DFT results

According to DFT (r2SCAN), a neutral V$_{\mathrm{In}}$ center (site 1 of 2) in ordered In$_{0.25}$Ga$_{0.625}$Al$_{0.125}$P (P3m1) (48-atom host supercell) (remark: doubtful) has a total spin magnetic moment of the cell of 0.249 Bohr magnetons and a largest single-site spin moment (m$_{max}$) of 0.076 Bohr magnetons.
According to DFT (r2SCAN), a neutral Pt$_{\mathrm{Ga}}$ center in FePt$_2$Ga (I4/mmm) (32-atom host supercell) has a N(E) within ~0.4 eV of E$_F$ of 0.497 states/eV per atom, an electron spin polarization in an energy window around E$_F$ of -52.26 %, a total spin magnetic moment of the cell of 28.75 Bohr magnetons and a largest single-site spin moment (m$_{max}$) of 3.298 Bohr magnetons.
According to PET-OMat-S (machine-learned potential), CeCoGeH (P4/nmm) has an average volume per atom of 14.7 A^3/atom. In experiments on it, the volume is 15.78 Å³/atom (diffraction).
At the HSE12s level, a (001) slab of PtCu$_2$ (I4$_1$/amd) (11.1 Å slab) shows a calculated energy gap of 0.00 eV.
At the vdW-DF-C09 level, a Mg$_{\mathrm{Sb}}$ center in rhombohedral elemental antimony (R$\bar{3}$m) (site fraction 1/32) (remark: doubtful: it includes the strain energy of another functional's geometry) shows an energy of substitution of 0.04 eV.
At the DFT (r2SCAN) level, a neutral Ga$_{\mathrm{As}}$ center (site 2 of 4) in ordered In$_{0.6}$Ga$_{0.4}$P$_{0.2}$As$_{0.8}$ (Cm) (30-atom supercell, elemental reference states) (remark: doubtful) shows a defect formation energy of 2.16 eV.
According to DFT (r2SCAN), Mg$_{15}$ReP$_8$N$_{24}$ (P1) has a largest single-site spin moment (m$_{max}$) of 1.494 Bohr magnetons.
At the DFT (LDA) level, ZnIn$_2$SnSb$_4$ (I$\bar{4}$2m) shows a calculated energy gap of 0.00 eV.